* Hg2MgS3 (space group P3m1, #156): r2SCAN+rVV10 calculated smallest direct gap 0.435 eV
* AlAsIn2P2 (space group I-4m2, #119): GGA-PBEsol calculated smallest direct gap 0.837 eV
* ordered Mg0.25Cd0.25Hg0.5Se (space group I-42m, #121): GGA-PBEsol calculated smallest direct gap 0.185 eV
* BiI6InRb2 (space group R-3, #148), -3.6% biaxial strain parallel to (11-20): GGA-PBEsol calculated smallest direct gap 0.609 eV
* alpha-CdIn2Se4: r2SCAN meta-GGA calculated smallest direct gap 1.350 eV; vs experiment: smallest direct gap 1.72 eV (photocurrent spectral response in a photoelectrochemical cell)
* fergusonite LaNbO4, +2% equibiaxial strain in (010), other strain components zero: r2SCANh calculated smallest direct gap 5.175 eV; vs experiment: unstrained LaNbO4 (monoclinic fergusonite, C2/c): band gap 4.35 eV (powder, UV-vis diffuse reflectance)
* Ba2ClLuO3 (space group P4/nmm, #129): WC calculated smallest direct gap 3.430 eV
* Cs2CdS2 (space group Ibam), +1.6% biaxial strain in the (010) plane: r2SCAN50 calculated smallest direct gap 5.594 eV
* Mg2Cd3S5 (space group R3m), +1.5% biaxial strain in the (0001) plane, other dimensions held: r2SCAN meta-GGA calculated smallest direct gap 2.093 eV
* K2Na2TiTe4 (space group C222): DFT-LDA calculated smallest direct gap 1.218 eV
* zinc blende MgS: HSEsol calculated smallest direct gap 4.398 eV
* ordered Mg0.75Cd0.25O (space group C2/m, #12), in the Mg3ZnO4 lattice: HSE06 hybrid DFT calculated smallest direct gap 5.051 eV